- ScPd4Au4 (I4/mmm): r2SCAN ΔH_f -0.47 eV atom⁻¹
- Sb1 Sc3 Se2(131) (C2/c, #15): r2SCAN adsorption energy of the undissociated NH₃ molecule with the r²SCAN meta-GGA -1.05 eV
- YGa3S6 (R-3): r2SCAN elastic shear modulus 34 GPa, Young's modulus of elasticity 88 GPa
- Ag2CuAsSe4 (I-42m): r2SCAN+rVV10 crystal density 5.81 g cm⁻³, decomposition energy ΔE_d (compound minus competing phases) 67 meV atom⁻¹, cohesion energy 3.12 eV atom⁻¹
- PdSeO₃ (palladium selenite) (C2/m, #12): r2SCAN+rVV10 theoretical E_gap 0.73 eV [observed: PdSeO3 (P21/m): optical gap = 2.71 eV (nanostructure, 2 layers, UV-vis absorption)]
- Sc6Zr2N (P-3m1), (20-21) surface: r2SCAN vacuum work function 3.49 eV
- Hf₅Si₄ (hafnium silicide) (P4₁2₁2, #92): PBEsol magnetic moment 0.00 μ_B/atom
- BaGa2SiS6 (P1): r2SCAN+rVV10 elastic shear modulus 22 GPa, Young's modulus of elasticity 55 GPa
- Ni2Si (Pnma), (100) surface: r2SCAN adsorption energy of the undissociated CO₂ molecule with the r²SCAN meta-GGA -0.45 eV
- Mn(NO₃)₂ (manganous nitrate) (Pa3̄, #205): r2SCAN+rVV10 V/N 12.1 Å^3/atom [observed: volume = 11.85 Å³/atom (diffraction)]
- Co₂₃B₆ (cobalt boride) (Fm3̄m, #225): r2SCAN site magnetic moment (max.) 2.23 μB, net magnetization 1.44 T, magnitude of the spin polarisation of the Fermi-level density of states 54 %, energy of the lowest non-ferromagnetic order relative to the ferromagnetic state 23 meV per magnetic atom
- FeRh6Al3 (P21/m): r2SCAN V/N 13.5 Å^3/atom